Calculated properties

## B1 niobium carbide
MS2 results
elastic constant C33: 711 GPa
elastic constant C44: 179 GPa
elastic constant C66: 179 GPa
experiment: C44 150 GPa (rock salt, single crystal)

## scheelite-type sodium periodate (No. 88)
r2SCAN+D3 results
volume: 13.6 Å³ per atom
experiment: volume 14.18 Å³/atom (diffraction)